We ran MACE-MPA-0 (machine-learned potential) on ordered Mg0.5Zn0.5O (space group R-3m, rhombohedral) (+0.5% axial strain in the [11-20] direction) and found that its cell volume per atom is 10 Å³/atom. We ran PBE+D3(BJ) on ordered W0.25Mo0.75S2 (space group Imm2, orthorhombic) (+0.75% axial strain in the [100] direction) and found that its cell volume per atom is 17 Å³/atom. We ran DFT-LDA on zinc-blende InSb (space group F-43m) and found that its cell volume per atom is 34 Å³/atom. When InSb (F-43m) is measured, the volume is 34.12 Å³/atom (diffraction). When CuCrTiSe4 (space group Ima2, orthorhombic) is calculated with MACE-MPA-0 (machine-learned potential) (remark: doubtful), the cell volume per atom is 21 Å³/atom. When AgPd2Au (space group Cmmm, orthorhombic) is calculated with DFT (PBE), the cell volume per atom is 17 Å³/atom. We ran vdW-DF-cx on h-BN (space group P6_3/mmc, hexagonal) and found that its cell volume per atom is 9 Å³/atom. When BN (P63/mmc) is measured, the volume is 9.04 Å³/atom (diffraction). When Ru6CoNiSi4 (space group Pm, monoclinic) is calculated with DFT (PBE), the cell volume per atom is 13 Å³/atom. We ran MACE-MPA-0+D3(BJ) (machine-learned potential) on ordered PbHf0.5Ti0.5O3 (space group P4mm, tetragonal) and found that its cell volume per atom is 14 Å³/atom. We ran DFT (PBE) on Sc2PtNi2Si2 (space group Pbam, orthorhombic) and found that its cell volume per atom is 15 Å³/atom. When Pb4Sn2Bi2O13 (space group Imm2) is calculated with DFT (PBEsol), the cell volume per atom is 15 Å³/atom. When WTaS4 (space group R3m, rhombohedral) is calculated with PBE+D3(BJ), the cell volume per atom is 18 Å³/atom. We ran DFT (PBE) on La4Se3S2O2 (space group Amm2, orthorhombic) (under 0.5 GPa pressure) and found that its cell volume per atom is 26 Å³/atom. We ran DFT (r2SCAN) on vaterite CaCO3 (Ama2 model) and found that its cell volume per atom is 12 Å³/atom. When it is measured, the volume is 12.22 Å³/atom (diffraction). When InYAl2N4 (space group Pm, monoclinic) is calculated with DFT (PBE), the cell volume per atom is 13 Å³/atom. We ran SevenNet-l3i5 (machine-learned potential) on Ca3HfZr2O9 (space group Cmmm, orthorhombic) and found that its cell volume per atom is 14 Å³/atom. We ran MACE-MPA-0 (machine-learned potential) on AlB2-type ThAl2 (-1.2% axial strain in the [0001] direction) and found that its cell volume per atom is 23 Å³/atom. In experiments on unstrained ThAl2 (P6/mmm), the volume is 23.13 Å³/atom (diffraction).